First-principles data

When V$_{2}$C (No. 166) is calculated with r2SCAN, the lowest optical phonon at the zone centre (negative if imaginary) is 239.6 cm⁻¹.
We ran optPBE-vdW on PdAl$_{2}$ (No. 189) and found that its lowest optical phonon at the zone centre (negative if imaginary) is 20.52 cm⁻¹.
As measured, unstrained CaGeO3 (Pnma) has a volume of 10.32 Å³/atom (diffraction). When CaGeO3 perovskite (Pnma) (-1.5% biaxial strain in the (100) plane) is calculated with r²SCAN+D3(BJ), the volume is 10 Å³ per atom.
We ran SevenNet-l3i5 (machine-learned potential) on RbAgTe (No. 194) (remark: without LO-TO splitting) and found that its top optical phonon is 126 cm⁻¹.